Computed values

## AgSbAsI (Pmc21, no. 26)
PET-OMAD-S (machine-learned potential) results
remark: doubtful: it relaxed to a cell whose proportions differ from the given one's by over 8%
formation energy: 0.22 eV per atom

## Ba2AlTaO6 (P4/mmm)
PBE results
remark: doubtful: it includes the strain energy of another functional's geometry
formation energy: -2.94 eV per atom

## SrBaTi2O6 (P4/mmm, no. 123)
MACE-MPA-0 (machine-learned potential) results
formation energy: -3.26 eV per atom

## MoSiC2 (R3m, no. 160)
PW91 results
formation energy: 0.24 eV per atom

## orthorhombic perovskite KNbO3, starting from the Amm2 structure
WC results
remark: doubtful: it includes the strain energy of another functional's geometry
formation energy: -2.61 eV per atom
experiment: formation enthalpy = -1336 kJ/mol (orthorhombic perovskite, powder, 298 K, oxide melt solution calorimetry with thermochemical cycle)

## Fe6Al2C (P4/mmm, no. 123)
PBE results
formation energy: -0.20 eV per atom

## Cs2Se (Pnma, no. 62), input structure in space group P21/c
r²SCAN results
formation energy: -1.28 eV per atom

## Sn6SiC3 (R3m)
LAK results
remark: doubtful: it includes the strain energy of another functional's geometry
formation energy: 0.57 eV per atom